{"compound": "TaW2", "space_group": "I4/mmm, tetragonal", "method": "PW91", "DOS within ~0.2 eV of EF [states/eV per atom]": 0.362, "mean Fermi velocity ⟨vF⟩ [10⁵ m/s]": 8.296}
{"compound": "eta2-AlCu", "space_group": "C2/m, monoclinic", "system": "P-1 before relaxation", "method": "PBE+D3(BJ)", "remark": "doubtful: it includes the strain energy of another functional's geometry", "E_f [eV atom⁻¹]": -0.19, "lab value": "formation enthalpy = -9.5 kcal/mol (298 K)"}
{"compound": "ordered Mg0.5Cd0.5SnO3", "space_group": "R3, rhombohedral", "system": "+3.6% shear deformation between [11-20] and [0001]", "method": "DFT-PBE", "energy difference ΔE with respect to the unstrained lattice [meV atom⁻¹]": 2.205, "shear stress σs [GPa]": 1.534}
{"compound": "corundum-type Ti2O3", "space_group": "R-3c", "system": "-0.5% biaxial strain in the (10-10) plane", "method": "DFT (LDA)", "energy difference ΔE with respect to the unstrained lattice [meV atom⁻¹]": 0.529, "average in-plane stress (σxx + σyy)/2 (tensile > 0) [GPa]": -1.814}
{"compound": "InBNP", "space_group": "P3m1, trigonal", "method": "DFT-PBEsol", "remark": "doubtful", "c44 [GPa]": 48.00, "VRH Poisson's ratio": 0.267, "longitudinal wave speed cL in a polycrystal [km s⁻¹]": 6.763, "S-wave velocity of the polycrystalline material [km s⁻¹]": 3.813, "θD^el [K]": 527.6}
{"compound": "Zr2W2C3", "space_group": "R3m", "system": "-0.5% biaxial strain in the (0001) plane", "method": "DFT-PBEsol", "atomic volume [Å^3/atom]": 12.4}
{"compound": "Au6AsPO8", "space_group": "P23, cubic", "method": "DFT-PBEsol", "remark": "doubtful", "DOS within ~0.4 eV of EF [states/eV per atom]": 0.353}
{"compound": "ordered Mg2Sn0.5Si0.5O4", "space_group": "F-43m, cubic", "method": "MACE-MPA-0 (machine-learned potential)", "B0 [GPa]": 158}
{"compound": "WC-type NbN", "system": "ε_biax = +1% in the (0001) plane", "method": "DFT-PBE", "DOS within ~0.2 eV of EF [states/eV per atom]": 0.121, "energy difference ΔE with respect to the unstrained lattice [meV atom⁻¹]": 4.654, "average in-plane stress (σxx + σyy)/2 (tensile > 0) [GPa]": 6.963}
{"compound": "ordered Zn0.5Hg0.5Cl2", "space_group": "P-4m2, tetragonal", "method": "PET-OMat-S+D3(BJ) (machine-learned potential)", "remark": "without LO-TO splitting", "highest phonon wavenumber at q = 0 (without LO–TO splitting) [cm^-1]": 278}
{"compound": "GeSi2", "space_group": "P-3m1, trigonal", "system": "ε_biax = +1.2% in the (0001) plane", "method": "DFT-PBEsol", "εzz (z normal to the (0001) plane) [%]": -0.484}
{"compound": "Sm2Fe17B3", "space_group": "R-3m, rhombohedral", "method": "DFT-PBE", "lattice parameter along the a axis [angstrom]": 8.772, "c-axis lattice parameter [angstrom]": 12.49}
{"compound": "ordered Mo0.5W0.5O3", "space_group": "P4/mmm, tetragonal", "method": "DFT (LDA)", "remark": "without LO-TO splitting", "highest phonon wavenumber at q = 0 (without LO–TO splitting) [cm^-1]": 1033}
{"compound": "PbHfO2", "space_group": "R3m", "method": "DFT-PBEsol", "E_f [eV atom⁻¹]": -1.99}
{"compound": "ordered In0.25Ga0.75Sb", "space_group": "Amm2, orthorhombic", "system": "at 2 GPa", "method": "DFT-r2SCAN", "atomic volume [Å^3/atom]": 29.3}
{"compound": "Mn2PBr", "space_group": "P3m1", "system": "on the lattice of Mn2PI", "method": "DFT (LDA)", "electronic density of states at the Fermi level N(EF) [states/eV per atom]": 0.448, "mean Fermi velocity ⟨vF⟩ [10⁵ m/s]": 1.829, "spin polarisation near the Fermi level [%]": -23.44, "max. atomic spin moment ms [μ_B]": 3.638}
{"compound": "fluorite CdF2", "space_group": "Fm-3m, cubic", "system": "at 8 GPa", "method": "PBE+D3", "atomic volume [Å^3/atom]": 12.7, "lab value": "CdF2 (Fm-3m) at ambient pressure: volume = 13.03 Å³/atom (diffraction)"}
{"compound": "Nb3MoS8", "space_group": "Cm", "system": "+2.4% biaxial strain in the (100) plane", "method": "DFT (LDA)", "calculated bandgap energy [eV]": 0.00}
{"compound": "YbScSi2", "space_group": "Amm2, orthorhombic", "method": "MACE-MPA-0 (machine-learned potential)", "lowest ω_opt(Γ) (< 0 if imaginary) [cm^-1]": 134.1}
{"compound": "MoSe2", "system": "ultrathin sheet", "method": "PET-OMat-S (machine-learned potential)", "lowest ω_opt(Γ) (< 0 if imaginary) [cm^-1]": 161.7}
{"compound": "Ca2ZrSnO6", "space_group": "P4/mmm, tetragonal", "method": "DFT-PBEsol", "remark": "doubtful: it includes the strain energy of another functional's geometry", "E_f [eV atom⁻¹]": -2.69}
{"compound": "Fe2Ni", "space_group": "P-3m1, trigonal", "system": "ε_biax = -1.2% in the (0001) plane", "method": "EAM (force field)", "energy difference ΔE with respect to the unstrained lattice [meV atom⁻¹]": 4.561, "average in-plane stress (σxx + σyy)/2 (tensile > 0) [GPa]": -5.693}
{"compound": "LaMnCuIr2As12", "space_group": "P-1, triclinic", "method": "SevenNet-0 (machine-learned potential)", "lowest ω_opt(Γ) (< 0 if imaginary) [cm^-1]": 38.22}
{"compound": "Zr2NbCN2", "space_group": "P-3m1, trigonal", "method": "PET-OMat-S (machine-learned potential)", "c44 [GPa]": 175.8, "VRH Poisson's ratio": 0.249, "longitudinal wave speed cL in a polycrystal [km s⁻¹]": 7.843, "S-wave velocity of the polycrystalline material [km s⁻¹]": 4.535, "θD^el [K]": 654.0}